Computed values

| formula | space group | case | observed | functional | calculated minimum direct band gap [eV] |
|---|---|---|---|---|---|
| 3C-silicon carbide | F$\bar{4}$3m, cubic | uniaxial strain ∥ [001]: +2% | unstrained SiC (3C, F-43m): smallest direct gap 6.0 eV (298 K) | DFT (r2SCAN) | 5.021 |
| In8P7As | Fmm2 | - | - | DFT-PBEsol | 0.429 |
| SiCO$_4$ | Cmmm, orthorhombic | - | - | HSE06@PBE | 4.327 |
| gallium(III) phosphide | P6$_3$/mmc, hexagonal | - | GaP (F-43m): smallest direct gap 2.9 eV (0 K) | rev-vdW-DF2 | 0.871 |
| ordered Sn$_{0.5}$Ge$_{0.5}$Se | Pmc2$_1$, orthorhombic | - | - | hybrid DFT (HSE06) | 1.437 |
| HgSO₄ | Pmn2₁ | in the unit cell of CdSO₄ | - | HSE06@PBE | 3.732 |
| AlB$_2$N$_3$ | Cm, monoclinic | (001)-plane biaxial strain: +2.4%, cell clamped out of plane | - | HSE06@PBE | 4.637 |
| indium disilicate | C2/m, monoclinic | under 12 GPa pressure | - | HSE06@PBE | 5.188 |
| tantalum(V) oxide | Cmmm, orthorhombic | uniaxial strain ∥ [001]: -0.8% | unstrained Ta2O5 (Amm2): band gap 4.0 eV (powder, diffuse reflectance) | HSE06@PBE | 4.596 |
| ordered In$_{0.75}$Ga$_{0.25}$P | P$\bar{4}$3m, cubic | ε$_{biax}$ = -2% in the (001) plane | In0.75Ga0.25P (P63mc): band gap 1.6 eV (nanostructure, 10 K, photoluminescence assigned to band-to-band emission) | HSE06@PBE | 1.603 |
| beta-quartz silicon dioxide | - | +2% strain along [0001], no Poisson relaxation | unstrained SiO2 (P42/mnm): optical gap 8.75 eV (single crystal, 290 K, optical absorption threshold) | DFT (r2SCAN) | 6.342 |
| Al2PAs | P-4m2 | +3% shear strain between [001] and [110] | - | GW (G0W0@PBE) | 2.002 |